First-principles data

Q: What does DD-RSH-CAM give for C10H4N4S4 in P21/c?
A: The calculated minimum direct band gap is 3.533 eV.
Measurements on it find an optical gap of 2.61 eV (powder, diffuse reflectance).

Q: What does DFT (r2SCAN) give for Na2CsSb in R3m, no. 160?
A: The calculated minimum direct band gap is 0.569 eV.